How well do first-principles methods describe BaCu2GeSe4 (P3221)?

Band gap: calculated: HSEsol 1.72 eV | lab: 1.88 eV (powder); 1.91 eV (optical gap, at an unstated temperature)